DFT results

Compound  Symmetry  experiment  Method  Bulk modulus [GPa]
Ti$_{2}$Co$_{2}$Al  Immm, orthorhombic  -  DFT-PBEsol  170
RbKCl2  Fm-3m  K0.5Rb0.5Cl (alloy, rock salt, Fm-3m): bulk modulus = 16.9 GPa (300 K, adiabatic, from single-crystal constants, resonance)  AFQMC  24
hexagonal close-packed Li  -  Li (Im-3m): bulk modulus = 11.1 GPa (polycrystal, 295 K, ultrasonic pulse-echo)  PET-OMAD-S (machine-learned potential)  13
InGa$_{3}$AlSb$_{5}$  Imm2, orthorhombic  -  DFT-PBEsol  50